[PET-OMat-S (machine-learned potential)] ordered Ba0.5Sr0.5C2N2S2 (space group C2): bulk modulus = 20 GPa
[r2SCAN+rVV10] L12 AgAu3: bulk modulus = 154 GPa
[PET-OMat-S (machine-learned potential)] GeC3 (space group P-4m2): bulk modulus = 248 GPa
[PET-MAD-S 1.6 (machine-learned potential)] WMoS3O (space group Amm2): bulk modulus = 179 GPa
[rigid-ion Morse (force field)] ScAlO3 (space group C2/m): bulk modulus = 192 GPa [expt.: ScAlO3 (GdFeO3-type perovskite, Pnma): bulk modulus = 218 GPa (isothermal, from high-pressure compression)]
[GGA-PBE] NaLiSe (space group F-43m): bulk modulus = 28 GPa
[PET-OMat-S (machine-learned potential)] germanium (Ge): bulk modulus = 56 GPa [expt.: bulk modulus = 76.8 GPa]
[PET-OMAD-S+D3(BJ) (machine-learned potential)] ordered AlAs0.25P0.25Sb0.5 (space group Pm): bulk modulus = 66 GPa
[rev-vdW-DF2] Sn2AsBr (space group Pmn21): bulk modulus = 22 GPa
[GGA-PBEsol] ordered InAs0.5P0.25Sb0.25 (space group P-42m): bulk modulus = 54 GPa
[PET-OMat-S (machine-learned potential)] RbLaSi4 (space group C2221): bulk modulus = 55 GPa
[GGA-PBE] ordered GeTe0.75S0.25 (space group Pm-3m): bulk modulus = 51 GPa
[PET-OMAD-S (machine-learned potential)] InGaS3 (space group Cm): bulk modulus = 58 GPa
[PET-OMAD-S (machine-learned potential)] Pd3Pt5Ge4Si4 (space group Cm): bulk modulus = 163 GPa
[PET-MAD-S 1.6 (machine-learned potential)] ordered Ta0.5Nb0.5Ga3 (space group C2/m): bulk modulus = 113 GPa
[GFN1-xTB (tight binding)] ordered InP0.8As0.2 (space group R3m): bulk modulus = 65 GPa
[MACE-MPA-0+D3(BJ) (machine-learned potential)] ordered CsPbBr0.5Cl2.5 (space group I4/mmm): bulk modulus = 23 GPa
[r²SCAN] rock-salt hafnium carbide: bulk modulus = 246 GPa [expt.: bulk modulus = 241 GPa (298 K)]
[MACE-MPA-0 (machine-learned potential)] Hf2ZrVN4 (space group Cmmm): bulk modulus = 240 GPa
[MEAM (force field)] MnFe2Co2 (space group C2/m) (remark: doubtful: it relaxed to a cell whose proportions differ from the given one's by over 8%): bulk modulus = 190 GPa
[MACE-MPA-0 (machine-learned potential)] ScCu3In2O6 (space group C2/m): bulk modulus = 120 GPa
[GGA-PBE] ordered Al0.5In0.5P0.25As0.5Sb0.25 (space group Pmm2): bulk modulus = 56 GPa
[MACE-MPA-0 (machine-learned potential)] ordered PdGe0.5Si0.5 (space group Pmn21): bulk modulus = 124 GPa
[GGA-PBE] Ga2Al4SbPAs4 (space group C222): bulk modulus = 64 GPa
[SevenNet-0 (machine-learned potential)] Co3Pd2 (space group C2/m): bulk modulus = 169 GPa
[PET-MAD-S 1.6 (machine-learned potential)] YB2C2 (space group P4/mbm): bulk modulus = 178 GPa [expt.: bulk modulus = 116 GPa (polycrystal)]
[MACE-MPA-0 (machine-learned potential)] AuGaGeTeSe3 (space group P1): bulk modulus = 29 GPa
[MACE-MPA-0 (machine-learned potential)] Tl3VSeS3 (space group R3m): bulk modulus = 26 GPa
[SevenNet-0 (machine-learned potential)] Mg2CdZn3O6 (space group P31m): bulk modulus = 119 GPa
[r2SCAN+rVV10] Ba2ZrPbO6 (space group I4/m): bulk modulus = 146 GPa
[LDA] OsCoSb4 (space group P2/m): bulk modulus = 133 GPa
[GGA-PBEsol] ordered GaP0.4As0.6 (space group Imm2): bulk modulus = 76 GPa